{"formula": "MnCaSe3", "sg": "I4/m", "case": "+0.75% biaxial strain in the (110) plane", "xc": "GGA-PBE", "remark": "not the ground state", "calculated VBM–CBM gap [eV]": 0.00}
{"formula": "ordered GaP0.2Sb0.8", "sg": "P4/mmm", "case": "at 1.5 GPa", "xc": "r²SCAN", "calculated VBM–CBM gap [eV]": 0.00}
{"formula": "PbSnHf2O6", "sg": "P4/mmm", "xc": "GGA-PBE", "calculated VBM–CBM gap [eV]": 2.06}
{"formula": "ZnMgNI", "sg": "R3m", "case": "at 8 GPa", "xc": "PBE+D3", "remark": "doubtful: so small a gap may close between the k-points", "calculated VBM–CBM gap [eV]": 0.08}
{"formula": "tungsten disulphide (WS2)", "case": "2D form, +1% biaxial strain in its plane", "xc": "HSE", "calculated VBM–CBM gap [eV]": 2.26}
{"formula": "ScAl3O6", "sg": "P-3m1", "case": "at 4 GPa", "xc": "DFT-LDA", "calculated VBM–CBM gap [eV]": 3.96}
{"formula": "HfNF", "sg": "P-1", "case": "+2% biaxial strain in the (001) plane", "xc": "HSE06@PBE", "calculated VBM–CBM gap [eV]": 4.10}
{"formula": "TaSc3O7", "sg": "C222_1", "xc": "DFT-LDA", "calculated VBM–CBM gap [eV]": 3.36}
{"formula": "AlIn2ScO6", "sg": "R3", "xc": "GGA-PBEsol", "calculated VBM–CBM gap [eV]": 2.69}
{"formula": "cubic PZO", "sg": "Pm-3m", "case": "started as Pm-3m", "xc": "LAK", "calculated VBM–CBM gap [eV]": 3.03}
{"formula": "MoSSe", "case": "2D form", "xc": "HSE", "calculated VBM–CBM gap [eV]": 2.19}
{"formula": "GaAlIn4Sb6", "sg": "P3m1", "xc": "GGA-PBE", "calculated VBM–CBM gap [eV]": 0.00}
{"formula": "Al2Ga4P5Sb", "sg": "Cm", "case": "-0.8% biaxial strain in the (010) plane", "xc": "HSE06@PBE", "calculated VBM–CBM gap [eV]": 1.35}
{"formula": "VZr2HfN4", "sg": "Pmm2", "case": "on the lattice of HfZr2TiN4", "xc": "HSE", "calculated VBM–CBM gap [eV]": 0.00}
{"formula": "InBN2", "sg": "P3m1", "xc": "SCAN", "calculated VBM–CBM gap [eV]": 1.02}
{"formula": "TiSr2N2Br2", "sg": "I4/mmm", "xc": "r2SCANh", "calculated VBM–CBM gap [eV]": 0.89}
{"formula": "ordered Cd0.8Zn0.2Se", "sg": "I-4m2", "case": "+1.6% uniaxial strain along [001], other dimensions held", "xc": "r²SCAN", "calculated VBM–CBM gap [eV]": 1.04}
{"formula": "rutile (titania)", "case": "on the lattice of VO2", "measured": "unstrained TiO2 (rutile, P42/mnm): band gap = 3.02 eV (direct)", "xc": "GGA-PBEsol", "calculated VBM–CBM gap [eV]": 1.88}
{"formula": "low cristobalite (silicon dioxide)", "case": "at 3 GPa", "measured": "SiO2 (quartz, P3121) at ambient pressure: band gap = 9.0 eV (approximate)", "xc": "HSE06+D4", "calculated VBM–CBM gap [eV]": 7.68}
{"formula": "silver aluminium sulfide (AgAlS2)", "sg": "P3m1", "case": "+2% uniaxial strain along [1-100], other dimensions held", "measured": "unstrained AgAlS2 (I-42d): band gap = 3.19 eV (single crystal, 300 K, thermoreflectance)", "xc": "PBE+D3(BJ)", "calculated VBM–CBM gap [eV]": 1.75}
{"formula": "TaSbCl", "sg": "P3m1", "case": "at 4 GPa", "xc": "vdW-DF-cx", "calculated VBM–CBM gap [eV]": 0.00}
{"formula": "caesium selenide (Cs2Se)", "sg": "P6_3/mmc", "xc": "B3LYP", "calculated VBM–CBM gap [eV]": 3.52}
{"formula": "51R-silicon carbide", "case": "+1.5% uniaxial strain along [0001]", "measured": "unstrained SiC (3C): band gap = 2.3 eV (indirect; same value listed for 0 K and room temperature)", "xc": "r2SCANh", "calculated VBM–CBM gap [eV]": 2.89}
{"formula": "hexagonal La2O3", "sg": "P-3m1", "measured": "band gap = 5.8 eV (hexagonal)", "xc": "PBE0", "calculated VBM–CBM gap [eV]": 6.14}